First-principles data

compound	symmetry	system	measured	method	average volume per atom [Å^3/atom]
BaSrTi2O6	Pm	+1.6% biaxial strain in the (100) plane	-	rigid-ion Morse (force field)	13
GeBi2Te4	R-3m	at p = 4.5 GPa	GeBi2Te4 (R-3m) at ambient pressure: volume 29.61 Å³/atom (diffraction)	rev-vdW-DF2	30
CuIn2	I4/mmm	-	-	SevenNet-0 (machine-learned potential)	21
MoReS4	P-6m2	at p = 0.5 GPa	-	optB88-vdW	18
ordered CuGa0.5Al0.5O2	P-3m1	(0001) in-plane biaxial strain of -1%	-	MACE-MPA-0+D3(BJ) (machine-learned potential)	10
θ-Al2Cu	-	(001) in-plane biaxial strain of +3%	unstrained Al2Cu (I4/mcm): volume 14.96 Å³/atom (diffraction)	DFT (PBEsol)	15
fluorite cadmium fluoride	-	(111) in-plane biaxial strain of +2%	unstrained CdF2 (Fm-3m): volume 13.03 Å³/atom (diffraction)	PET-OMat-S (machine-learned potential)	14
half-Heusler titanium cobalt antimonide	-	(111) in-plane biaxial strain of -3%	-	LAK	17
Ba2HgAl2O6	R-3m	-	-	DFT (PBEsol)	17
ordered Si0.3125Ge0.6875	P3m1	-	-	GFN1-xTB (tight binding)	24
ordered In0.5Al0.5P0.5As0.5	R3m	-	-	optB88-vdW	25
BiAgO2	P6_3/mmc	-	-	DFT (r2SCAN)	18